Simulation summary

According to GGA-PBEsol, HfZrTi2V2Ru2 [P-4m2] (remark: not the ground state) has a calculated energy gap of 0.00 eV.

According to N12-SX, Bi2 Cu1 Na1 O2 S2 [P-4m2] has a calculated energy gap of 1.78 eV.

According to evGW@r2SCAN, Ag2 La1 S1 Sb1 Te3 [Pm] (at the lattice parameters of Na2LaSbTe3S) has a calculated energy gap of 1.06 eV.

According to HSEsol, beta-W-type Nb3In (uniaxial [110] strain of +1.5%) has a calculated energy gap of 0.00 eV. Experimentally, unstrained Nb3In (Pm-3n) has a band gap of 0 eV (a metal, no gap).

At the v2-sregTM level, Au2Sn3 [P63/mmc] shows a calculated energy gap of 0.00 eV.

At the optB86b-vdW level, Hf2ZrVN4 [Pmmm] shows a calculated energy gap of 0.00 eV.

According to GGA-PBEsol, Ag1 Al1 Li1 S4 Tl1 [I-4] has a calculated energy gap of 1.09 eV.

At the HSE level, In3 Ru2 Ti3 [P-62m] shows a calculated energy gap of 0.00 eV.

At the BEEF-vdW level, B1 Ga3 N3 P1 [Cm] shows a calculated energy gap of 0.00 eV.

According to r²SCAN, In1 N4 Sc3 [Imm2] (at the lattice parameters of GaSc3N4) has a calculated energy gap of 1.88 eV.

At the revTPSS level, C1 N1 Ta1 W1 [P3m1] shows a calculated energy gap of 0.00 eV.

At the HSE level, Nb8Au [I4/mmm] (-2% biaxial strain in the (001) plane) shows a calculated energy gap of 0.00 eV.

At the sX-LDA level, C4 N5 S3 [P-1] shows a calculated energy gap of 0.00 eV.

According to HSE06+D3, Al1 Cl6 Y1 [C2] (+1% (001) biaxial strain) has a calculated energy gap of 5.94 eV.

According to PBEsol+SOC, As1 Ga2 N1 [R3m] (under biaxial strain of +1.6% in the (0001) plane, other dimensions fixed) has a calculated energy gap of 0.00 eV.

At the AM05 level, Ga5 Pt1 Ru4 [P4/mmm] shows a calculated energy gap of 0.00 eV.